Computed values

Formula  Space group  Theory  Volume [Å³ per atom]  lab value
Ag2Ni3Sn2  C2/m  PBEsol  16.7  -
ordered Sc0.6Al0.4N  C2/m  PBEsol  10.1  -
hexagonal SZn  -  PBEsol  19.2  volume = 19.81 Å³/atom (diffraction)
ordered Hf0.5Zr0.5O2  Pban  PET-OMAD-S (machine-learned potential)  11.0  -